r2SCAN+U+rVV10 gives monoclinic MnSnVO6 (P2/c) (remark: the magnetic order is undecided) a magnetic moment of 0.44 μB/atom. r²SCAN gives tetragonal Y2Mn2O3S2 (I-4m2) an atomic volume of 16.1 Å^3/atom. r2SCAN+rVV10 gives rhombohedral CuS (R-3m) a magnetic moment of 0.00 μB/atom. r2SCAN+U predicts that tetragonal MnCrNbO6 (P4_2nm) has an atomic volume of 10.3 Å^3/atom. r2SCAN+rVV10 predicts that BaAgSb (P-6m2) has a magnetic moment of 0.00 μB/atom. r2SCAN+U predicts that orthorhombic SrVF4 (Cmc2_1) has an incompressibility of 69 GPa. r²SCAN gives monoclinic GaTi2SiN5 (C2/c) an enthalpy of formation of -1.27 eV/atom. r²SCAN gives trigonal ZnGeN2 (P3m1) an enthalpy of formation of -0.12 eV/atom. r²SCAN predicts that orthorhombic LiAlS2 (Pna2_1) has an enthalpy of formation of -1.48 eV/atom. r2SCAN+rVV10 gives the (11-20) surface of ScZnPS (P3m1) a surface energy of 1.04 J/m^2. r²SCAN gives tetragonal PtHfIrO6 (P4_2nm) a maximum local moment m_max of 0.42 μ_B, a saturation magnetization of 0.11 T and an energetic preference for ferromagnetism over the lowest-lying alternative ordering of 8 meV per magnetic atom. r2SCAN+rVV10 gives trigonal Ni3In2Bi5 (P-3m1) a density of 8.46 g/cm^3, an energy above the lowest-energy combination of other phases of 105 meV atom⁻¹, a cohesion energy of 3.26 eV/atom and a Fermi-level density of states of 0.37 per eV per atom. r2SCAN+rVV10 predicts that orthorhombic YMnTe3 (Pnma) has a magnetic moment of 0.81 μB/atom. r2SCAN+rVV10 gives rhombohedral Mg4AgSb3 (R3m) a magnetic moment of 0.00 μB/atom. r2SCAN+rVV10 gives triclinic VSF (P-1) a calculated smallest direct gap of 0.10 eV. In experiments on SnO (P4/nmm), the volume is 17.48 Å³/atom (diffraction). r2SCAN+U+rVV10 gives monoclinic SnO (P2_1/c) an atomic volume of 19.1 Å^3/atom. r2SCAN+rVV10 gives Bi4TeS5 (P21/m) an enthalpy of formation of -0.41 eV/atom. G0W0 with the Bethe-Salpeter equation (from r2SCAN) gives cubic Sn2ClF3 (P2_13) a G0W0-BSE energy of the first direct exciton of 5.20 eV. r²SCAN gives tetragonal U2Co2Al (P4/mbm) an atomic volume of 17.2 Å^3/atom. r2SCAN+U gives monoclinic Mo2O5 (Pc) a calculated bandgap energy of 1.27 eV. r²SCAN gives cubic GdNi2O4 (Fd-3m) an enthalpy of formation of -1.90 eV/atom. HSE06, on r2SCAN+rVV10's cells predicts that trigonal LiZn4AlSe6 (P3) has a ΔE_g (HSE06) at 1% in-plane tensile strain of -31 meV. r²SCAN predicts that tetragonal Ta3AgSi (P4/nmm) has a magnetic moment of 0.00 μB/atom. r²SCAN gives the (11-20) surface plane of rhombohedral Li4Pm2TlAl (R-3m) a workfunction of 3.03 eV. r2SCAN+rVV10 gives orthorhombic Na4MgWO6 (Fdd2) a modulus of rigidity (G) of 70 GPa and a Young modulus of 169 GPa. r2SCAN+rVV10 predicts that orthorhombic Ta2Ni4Ir3Se (Immm) has an exfoliation energy of 31.9 meV/Å². r²SCAN predicts that tetragonal Mn3B (I-4) has a density of 7.15 g/cm^3, a cohesion energy of 4.12 eV/atom and a Fermi-level density of states of 0.464 per eV per atom. r2SCAN+U predicts that triclinic RhV2O5 (P1) has an enthalpy of formation of -1.99 eV/atom. r2SCAN+U gives rhombohedral NiMnSc2O6 (R3) a calculated bandgap energy of 2.43 eV. HSE06 with spin-orbit coupling predicts that Zr3Pt4Sb4 (I-42m) has a calculated bandgap energy of 1.31 eV. r2SCAN+U gives hexagonal Cu5MnRh6O13 (P-6m2) an atomic volume of 11.6 Å^3/atom. r²SCAN predicts that LiV4TlC42S8 (P1) has an incompressibility of 88 GPa.